hexagonal MnTe in P63/mmc, at a pressure of 4 GPa / DFT (LDA) / change in volume: -4.400 %
Mn2P2S3Se3 in R3, +0.5% biaxial strain in the (0001) plane / r²SCAN+rVV10 / strain normal to the (0001) plane: -0.234 %
MnO2 in Pnnm, +3% uniaxial strain along [001] / DFT-PBEsol / density of states within about 0.2 eV of the Fermi level: 0.198 states/eV per atom / largest spin moment on one atom: 2.483 μB / energy relative to the unstrained cell: 8.534 meV/atom / uniaxial stress, positive in tension: 10.60 GPa; vs lab value: unstrained MnO2 (rutile, P42/mnm): ordered moment = 2.34 μB (for Mn, neutron scattering)
orthorhombic BeCd2HgTe4 in Pmm2 / HSE06@PBE / calculated band gap: 1.40 eV